{"compound": "Cd3Hg2Te6Zn", "space_group": "#156", "method": "DFT-PBEsol", "formation energy from the elements [eV per atom]": -0.29}
{"compound": "S8Sn3Zr", "system": "2D slab, ΔL/L0 = +1.5% along the in-plane direction orthogonal to a shortest lattice vector, other dimensions clamped", "method": "PBE0@PBE", "calculated smallest direct gap [eV]": 2.775}
{"compound": "CuN2Si", "space_group": "#33", "system": "pressurized to 2.5 GPa", "method": "SevenNet-l3i5 (machine-learned potential)", "average volume per atom [Å³/atom]": 10.2}
{"compound": "elpasolite Cs2LiLaCl6", "space_group": "Fm-3m", "method": "rSCAN", "calculated smallest direct gap [eV]": 5.121}
{"compound": "O6ReSr2W", "space_group": "#225", "method": "DFT-PBE", "DOS near EF (about ±0.2 eV) [states/eV per atom]": 0.317}
{"compound": "BaSrZrTiO6", "space_group": "Pmmm", "system": "at 2 GPa", "method": "DFT-PBE", "cell length a [Å]": 4.103, "lattice constant b [Å]": 5.754, "c lattice constant [Å]": 5.759, "mass per unit volume [g cm⁻³]": 5.619, "mean nearest-neighbor separation [Å]": 2.176, "minimum first-shell coordination distance d_min of Ti [Å]": 1.972}
{"compound": "AsBr6Cs2Cu", "space_group": "#123", "system": "pressurized to 1.5 GPa", "method": "DFT-PBEsol", "calculated VBM–CBM gap [eV]": 0.00}
{"compound": "Mo2SeTe3", "space_group": "#156", "system": "-1.5% biaxial strain parallel to (0001)", "method": "PBE+D3(BJ)", "orientationally averaged effective hole mass (harmonic average) [m0]": 2.564, "strain-induced change in total energy [meV per atom]": 5.937, "mean in-plane normal stress in the tension-positive convention [GPa]": -2.735}
{"compound": "technetium dioxide", "space_group": "#225", "method": "DFT-r2SCAN", "DOS near EF (about ±0.2 eV) [states/eV per atom]": 1.253, "⟨vF⟩ [10⁵ m/s]": 1.772}
{"compound": "B2 MgSc", "space_group": "#221", "system": "+1.6% axial strain in the [110] direction", "method": "DFT-PBEsol", "DOS near EF (about ±0.2 eV) [states/eV per atom]": 1.239, "⟨vF⟩ [10⁵ m/s]": 3.110, "strain-induced change in total energy [meV per atom]": 1.166, "tension-positive uniaxial stress [GPa]": 1.175}
{"compound": "CdHgS3Zn", "space_group": "#156", "method": "PET-MAD-S 1.6 (machine-learned potential)", "incompressibility [GPa]": 62}
{"compound": "Ba2Se6TiZr", "space_group": "#25", "method": "DFT (LDA)", "remark": "doubtful: the k-mesh, or the interpolation on it, may be too coarse", "DOS near EF (about ±0.2 eV) [states/eV per atom]": 0.166}
{"compound": "MgSnO2", "space_group": "P4mm", "system": "at 2 GPa", "method": "HSE03+SOC", "calculated VBM–CBM gap [eV]": 1.70}
{"compound": "Mn4ScTa", "space_group": "#187", "method": "PET-OMat-S (machine-learned potential)", "formation energy from the elements [eV per atom]": -0.22}
{"compound": "LaLiO6Ti2", "space_group": "#121", "system": "pressurized to 9 GPa", "method": "DFT-r2SCAN", "cell length a [Å]": 5.296, "c lattice constant [Å]": 7.685, "mass per unit volume [g cm⁻³]": 5.202, "mean nearest-neighbor separation [Å]": 2.018, "minimum first-shell coordination distance d_min of La [Å]": 2.459, "maximum first-shell La–neighbour separation r_max [Å]": 2.648}
{"compound": "Al5GaO12W", "space_group": "#1", "method": "DFT-PBE", "formation energy from the elements [eV per atom]": -2.56}
{"compound": "hcp Y", "space_group": "P63/mmc", "method": "TPSS", "DOS near EF (about ±0.2 eV) [states/eV per atom]": 1.950, "⟨vF⟩ [10⁵ m/s]": 2.670}
{"compound": "K2CrF4", "space_group": "Fmmm", "method": "SevenNet-0 (machine-learned potential)", "remark": "not the ground state", "average volume per atom [Å³/atom]": 17.5}
{"compound": "HfO8Ti2W", "space_group": "#35", "method": "PET-OMat-S (machine-learned potential)", "lowest zone-center optical phonon frequency (negative if imaginary) [cm⁻¹]": -240.3}
{"compound": "wurtzite ZnO", "space_group": "P63mc", "system": "+1% uniaxial strain along [0001]", "method": "GW (G0W0@LDA)", "calculated VBM–CBM gap [eV]": 2.16, "observed": "unstrained ZnO (wurtzite, P63mc): band gap 3.2 eV"}
{"compound": "Pb2S2SeSn", "space_group": "#156", "method": "revPBE", "average volume per atom [Å³/atom]": 28.0}
{"compound": "MgSnPbBr6", "space_group": "P312", "system": "at 4 GPa", "method": "HSE06@PBE", "calculated smallest direct gap [eV]": 2.517}
{"compound": "4H-Ge", "space_group": "P63/mmc", "system": "+2.25% biaxial strain in the (10-10) plane", "method": "MACE-MPA-0 (machine-learned potential)", "average volume per atom [Å³/atom]": 24.3, "observed": "unstrained Ge (Fd-3m): volume 22.63 Å³/atom (diffraction)"}
{"compound": "S2Se2TaW", "space_group": "#187", "method": "rev-vdW-DF2", "formation energy from the elements [eV per atom]": -0.88}